Q: What does PBEsol give for Ag3TlZrS4 in P-43m (+0.5% biaxial strain in the (001) plane)?
A: The theoretical smallest direct gap is 2.446 eV.

Q: What does Stillinger-Weber (force field) give for Zn5SeTe4 in Cm?
A: The volume is 27.2 Å³ per atom.

Q: What does r²SCAN give for UAuCu<sub>4</sub> in F-43m (under uniaxial strain of +0.8% in the [001] direction) (remark: not the ground state; doubtful)?
A: The energy relative to the unstrained cell is -27.40 meV/atom and the uniaxial stress, positive in tension is 0.997 GPa.

Task: estimate the PBEsol result for Ti<sub>6</sub>Bi<sub>2</sub>P in P-62m.
Answer: reflectance at 589 nm 49.23 %, refractive index at 589 nm 2.968, extinction coefficient at 589 nm 2.764, refractive index at 193 nm 1.430 and extinction coefficient at 193 nm 2.524

Task: estimate the r²SCAN result for Nb5Mn3 in P4/mmm.
Answer: density of states within about 0.2 eV of the Fermi level 0.457 states/eV per atom

Task: estimate the r²SCAN result for bcc In.
Answer: density of states within about 0.2 eV of the Fermi level 0.437 states/eV per atom, mean Fermi velocity 15.88 10⁵ m/s, elastic constant C11 37.56 GPa, elastic constant C12 42.54 GPa and elastic constant C44 6.81 GPa

Q: What does HSEsol+SOC give for MgZrRuRh in P-42m?
A: The volume is 15.6 Å³ per atom.

Task: estimate the PBEsol result for Be<sub>5</sub>Fe in F-43m (under uniaxial strain of +1.5% in the [001] direction).
Answer: energy relative to the unstrained cell 1.417 meV/atom and uniaxial stress, positive in tension 3.772 GPa

Q: What does LDA give for SnBrI in Pnma (+1% biaxial strain in the (001) plane)?
A: The hole mass (harmonic mean over directions) is 0.565 m_e.

Task: estimate the r²SCAN result for FeCoB<sub>2</sub> in P2<sub>1</sub>/m (P21/m configuration, 40% heteroatomic pairs) (remark: doubtful: it includes the strain energy of another functional's geometry).
Answer: energy relative to the Amm2 order 13.96 meV/atom

Q: What does HSE06 give for Bi<sub>4</sub>P<sub>3</sub>Se in Pm (remark: doubtful: it relaxed to a cell whose proportions differ from the given one's by over 8%)?
A: The volume is 26.3 Å³ per atom.

Q: What does HSE06 give for LaLu<sub>2</sub>TaO<sub>7</sub> in Cmcm?
A: The theoretical smallest direct gap is 5.341 eV and the median energy of the optical transitions is 10.61 eV.

Q: What does PBEsol give for Y<sub>5</sub>Se<sub>4</sub>S in I4/mmm?
A: The theoretical band gap is 0.00 eV.

Task: estimate the SevenNet-l3i5 (machine-learned potential) result for Co<sub>2</sub>Zn<sub>2</sub>Ni<sub>3</sub> in R3m.
Answer: lowest optical phonon at the zone centre (negative if imaginary) 41.49 cm⁻¹

Q: What does LDA give for Sr<sub>4</sub>CaS<sub>5</sub> in I4/mmm?
A: The volume is 24.9 Å³ per atom.

Task: estimate the r²SCAN result for ZnAu2Ga in P63/mmc (at 7.5 GPa).
Answer: density of states within about 0.2 eV of the Fermi level 0.175 states/eV per atom

Task: estimate the r²SCAN result for Cu3AuS2 in R32 (+4.5% uniaxial strain along [0001]).
Answer: volume 19.4 Å³ per atom

Q: What does HSE06 give for chalcopyrite AgGaSe<sub>2</sub> (+3.38% shear, axes [001] and [110])?
A: The onset of strong absorption (10 per μm) is 2.956 eV, the reflectance at 589 nm is 22.41 %, the refractive index at 589 nm is 2.779, the refractive index at 193 nm is 2.280 and the extinction coefficient at 193 nm is 1.490.
In the lab, unstrained AgGaSe2 (chalcopyrite, I-42d) shows a refractive index of 2.57.

Q: What does rev-vdW-DF2 give for HfZrPdS<sub>6</sub> in P1 ((010) biaxial strain, ε = +2%) (remark: doubtful: it relaxed to a cell whose proportions differ from the given one's by over 8%)?
A: The theoretical band gap is 0.53 eV.

Task: estimate the PBEsol result for TiVFeCo in F-43m ((001) biaxial strain, ε = -1.6%).
Answer: volume 11.9 Å³ per atom

Q: What does GFN1-xTB (tight binding) give for orthorhombic Bi2Se3 in Pnma (+1.5% biaxial strain in the (001) plane) (remark: doubtful: it relaxed to a cell whose proportions differ from the given one's by over 8%)?
A: The volume is 25.5 Å³ per atom.
When unstrained Bi2Se3 (Pnma) is measured, the volume is 28.11 Å³/atom (diffraction).

Task: estimate the r²SCAN result for K3AlF6 in Fm-3m (started as Immm).
Answer: formation energy -3.44 eV per atom
In experiments on K3AlF6 (I41/a), the formation enthalpy is -3358.1 kJ/mol, or -3.4804 eV/atom.

Q: What does PBEsol give for Co<sub>2</sub>PtNi in Pmma (under an applied pressure of 4 GPa)?
A: The lattice constant a is 3.608 Å, the lattice constant b is 3.553 Å, the lattice constant c is 7.158 Å, the density is 13.45 g/cm³, the mean distance to the nearest neighbour is 2.459 Å and the shortest distance from Ni to its first shell of neighbours is 2.520 Å.

Q: What does SevenNet-0 (machine-learned potential) give for Ta<sub>2</sub>GaC in R-3m?
A: The bulk modulus is 174 GPa.